Computed values

1. tetragonal Co2PrSi2 (I4/mmm, No. 139), neutral cobalt vacancy, supercell size: 25 atoms: MVS net spin magnetisation per cell 11.28 Bohr magnetons, largest single-site spin moment (m_max) 1.924 Bohr magnetons
2. rhombohedral TaKO3 (R-3, No. 148), (10-11) facet, film thickness 13.6 Å: r²SCAN calculated minimum direct band gap 4.925 eV [expt.: bulk TaKO3 (Pm-3m): smallest direct gap = 4.15 eV (295 K, spectroscopic ellipsometry)]
3. trigonal In2AuNiPd (P3m1, No. 156): HSE (remark: doubtful: it includes the strain energy of another functional's geometry) formation energy per atom -0.30 eV/atom
4. tetragonal HgLiCsSe2 (I-4m2, No. 119): HSE12s average electron effective mass 0.19 m_0
5. Ga2NP, thin film exposing the (110) face, roughly 9 angstroms thick, using the ordered phase's crystallographic axes, outermost phosphorus atoms replaced by arsenic: HSE calculated band-gap energy 2.28 eV
6. orthorhombic Bi3Ca8AsO2 (Amm2, No. 38): r²SCAN mean interatomic distance between arsenic and its 9 nearest neighbouring atoms 3.206 Å
7. CrNbCN (R3m): PET-OMat-S (machine-learned potential) (remark: without LO-TO splitting) highest-frequency Γ mode without LO–TO splitting 645 cm-1
8. trigonal Sn2PbS3 (P-3m1, No. 164), (11-20) facet, film thickness 8.2 Å: r2SCAN+rVV10 E_vac − E_VBM 4.59 eV